Cs2KHS2O8 (C2/m)
functional: PBEsol
elastic Debye temperature: 209.9 K

Hf2SnS2Se4 (P3m1), at 2 GPa
functional: rev-vdW-DF2
remark: doubtful: the gap is so narrow that the bands may be inverted
hole mass (harmonic mean over directions): 0.266 m_e

EuAg (Pnma)
functional: PBEsol
density of states within about 0.4 eV of the Fermi level: 3.220 states/eV per atom
spin polarisation near the Fermi level: 84.07 %
shear modulus (Hill average): 17.37 GPa
Young's modulus (Hill average): 45.62 GPa
largest spin moment on one atom: 6.881 μB
Poisson's ratio (Hill average): 0.313

CaMgO4 (R-3), P-1 order with 50% unlike pairs
functional: TM
hole mass (harmonic mean over directions): 1.963 m_e

Ti2TaMoRh2 (P4mm)
functional: BLYP
energy of formation: -0.44 eV/atom

Rb3CsAg2Bi2 (Pm)
functional: rMS-RPBEl
volume: 44.6 Å³/atom

CsHTe (P2_1/m)
functional: PBEsol+D4
static permittivity: 6.3

Ca2RuCoSn4 (Amm2), +1.5% biaxial strain in the (001) plane
functional: r2SCAN
lattice constant a: 7.535 Å
lattice constant b: 4.333 Å
lattice constant c: 10.84 Å
density: 6.711 g/cm³
mean distance to the nearest neighbour: 2.764 Å
shortest distance from Ru to its first shell of neighbours: 2.743 Å

TiRuSi (Pnma), +2% uniaxial strain along [010]
functional: PET-MAD-S 1.6 (machine-learned potential)
volume: 14.5 Å³/atom
expt.: unstrained TiRuSi (Ima2): volume 14.16 Å³/atom (diffraction)

InAl4As4Sb (I-4m2), +1.6% biaxial strain in the (001) plane
functional: r2SCAN
volume: 25.6 Å³/atom

Hf3TaFe4 (P4/mmm)
functional: SevenNet-l3i5 (machine-learned potential)
volume: 15.1 Å³/atom

Li7Ni3 (C2/m), on the lattice of Pd7Ni3
functional: r2SCAN
mean distance to the nearest neighbour: 2.514 Å
mean distance from the Li site to its 12 nearest neighbours: 2.715 Å

PdRu6Sn4 (P3m1)
functional: PBEsol
density of states within about 0.4 eV of the Fermi level: 1.002 states/eV per atom
spin polarisation near the Fermi level: -5.05 %
largest spin moment on one atom: 0.529 μB

15R-ZnS (R3m)
functional: PBEsol
volume: 19.2 Å³/atom
expt.: volume 19.85 Å³/atom (15-layer polytype, diffraction)

CsKTi2O12I2 (C2)
functional: mBEEF
theoretical smallest direct gap: 2.613 eV

Ta4W2Mo3 (P-3m1)
functional: EAM (force field)
volume: 16.7 Å³/atom

Al7PAs2Sb4 (R3m)
functional: r2SCAN
lattice constant a: 4.197 Å
lattice constant c: 72.18 Å
density: 3.876 g/cm³
mean distance to the nearest neighbour: 2.525 Å

Ta4VCr5 (P4/mmm)
functional: r2SCAN
density: 12.12 g/cm³
mean distance to the nearest neighbour: 2.629 Å
lattice constant a: 3.053 Å
lattice constant c: 15.22 Å
mean distance from the Cr site to its first shell of neighbours: 2.728 Å

Fe3Co2Pt6Ni (Amm2)
functional: EAM (force field)
lowest optical phonon at the zone centre (negative if imaginary): 46.23 cm⁻¹

Ca2Ni6SiC (R-3m)
functional: MACE-MPA-0 (machine-learned potential)
elastic constant C44: 56.91 GPa
Poisson's ratio (Hill average): 0.321
longitudinal speed of sound in a polycrystal: 5.592 km/s
transverse speed of sound in a polycrystal: 2.871 km/s
elastic Debye temperature: 398.0 K

NbRuCoAl9 (R3)
functional: SOGGA
density of states within about 0.4 eV of the Fermi level: 0.561 states/eV per atom
spin polarisation near the Fermi level: -22.10 %
largest spin moment on one atom: 1.059 μB

CSe2 (carbon diselenide) (P4_2/mnm), at 4 GPa
functional: rVV10
remark: doubtful
hole mass (harmonic mean over directions): 0.481 m_e

Mn3Pt4Ni4 (Immm), -0.75% biaxial strain in the (001) plane
functional: PBEsol
remark: not the ground state
lattice constant a: 2.674 Å
lattice constant b: 3.504 Å
lattice constant c: 29.58 Å
density: 14.14 g/cm³
mean distance to the nearest neighbour: 2.545 Å
shortest distance from Mn to its first shell of neighbours: 2.516 Å

Rb2WBr6 (Fm-3m)
functional: PBEsol
volume: 30.7 Å³/atom
expt.: volume 32.06 Å³/atom (diffraction)

Cr2Ge4SeTe5 (C2/m)
functional: SevenNet-0 (machine-learned potential)
lowest optical phonon at the zone centre (negative if imaginary): -29.95 cm⁻¹

Y2Cu4As5 (I4/mmm), -0.8% uniaxial strain along [110]
functional: PET-MAD-S 1.6 (machine-learned potential)
energy relative to the unstrained cell: 0.398 meV/atom
uniaxial stress, positive in tension: -0.920 GPa

WMoS3Se, atomically thin sheet, +2% uniaxial strain in its plane, at right angles to a shortest lattice vector
functional: HSE06
mean electron mass: 0.33 m_e

Cs4BiAsO5 (Cm), on the lattice of Cs4BiSbO5
functional: DD-RSH-CAM
theoretical band gap: 4.90 eV

C22H24S2 (P-1)
functional: r²SCAN+D4
mean electron mass: 3.71 m_e

HfNiGe2 (Pmn2_1)
functional: PBEsol
volume: 15.6 Å³/atom

L12 Fe3Pt, +3% uniaxial strain along [110]
functional: MACE-MPA-0 (machine-learned potential)
energy relative to the unstrained cell: 2.350 meV/atom
uniaxial stress, positive in tension: 1.689 GPa

Ge3STe2 (Cm)
functional: r²SCAN+rVV10
theoretical smallest direct gap: 0.785 eV